Simulation summary

Compound, Symmetry, Case, Theory, Remark, Result, expt.
Nb4 Ti1, "C2/m, No. 12", -, DFT-PBEsol, -, B0 169 GPa, -
Cl3 F1 Rb2 V1, "Immm, No. 71", -, DFT-PBEsol, not the ground state, ΔHf -1.89 eV/atom, -
GeZr3O8, I-42m, on the lattice of HfZr3O8, r2SCANh, -, calculated bandgap 5.35 eV, -
Al1 B4 N5, "R3m, No. 160", at p = 5 GPa, r2SCAN-L, -, calculated Eg^dir 4.369 eV, -
Cu2 Ir1 Mg1, "P4/mmm, No. 123", -, DFT (r2SCAN), -, average DOS within approximately ±0.2 eV of the Fermi level 0.511 states/eV per atom; ⟨vF⟩ 5.252 10⁵ m/s, -
β-V₂O₅, -, biaxially strained by -1.2% in the (001) plane, r2SCAN+D3(BJ), -, volume per atom 11.1 Å^3/atom, "unstrained V2O5 (Pmmn): volume 12.80 Å³/atom (292 K, diffraction)"
Cs1 La1 S1 Se1, "R3m, No. 160", -, DFT-PBEsol, -, polarization-averaged long-wavelength refractive index 2.288; birefringence Δn (ne − no) -0.217, -
As1 Cl4 F1 Fr2 O1, "I4mm, No. 107", -2.4% uniaxial strain parallel to [001], hybrid DFT (HSE06), -, calculated density 4.185 g/cm^3; average nearest-neighbor distance 2.421 Å; minimum distance from O to its nearest neighbors 1.648 Å; first-shell O bond distance (max.) 1.648 Å, -
L12 VPd₃, -, biaxially strained by +0.8% in the (111) plane, SCAN+rVV10, not the ground state, volume per atom 14.4 Å^3/atom, unstrained VPd3 (I4/mmm): volume 14.34 Å³/atom (diffraction)
CrSi, P213, -, TPSS, -, volume per atom 11.8 Å^3/atom, volume 12.33 Å³/atom (diffraction)
Pd3 Ru1 Si8, "Pm3̄m, No. 221", -, MS-B86bl, -, volume per atom 15.5 Å^3/atom, -
TiTaWRu, P4mm, -, DFT-PBEsol, -, Debye temperature from elastic wave velocities 358.3 K, -
Cu1 Hf1 Pd1 Sn1, "F4̄3m, No. 216", -, TM, -, ΔHf -0.50 eV/atom, -
Ge1 Si3, "Pmmn, No. 59", biaxially strained by -1.5% in the (001) plane, DFT (r2SCAN), -, E_strained − E_unstrained 5.314 meV atom⁻¹; ⟨σ∥⟩ (tension positive) -2.750 GPa, -
Co1 Mn2 Ni1, "P4/mmm, No. 123", -, DFT-PBEsol, not the ground state, elastic stiffness coefficient c12 450.8 GPa; elastic stiffness coefficient c13 300.8 GPa; elastic stiffness coefficient c33 431.1 GPa; elastic stiffness coefficient c44 208.0 GPa; maximum local spin moment 0.942 Bohr magnetons; isotropic Poisson ratio (VRH) 0.331, -
Al2 In1 N4 Y1, "I4̄, No. 82", biaxially strained by +1.5% in the (001) plane, DFT (r2SCAN), -, min. optical phonon freq. at Γ (imag. as negative) 174.8 cm^-1, -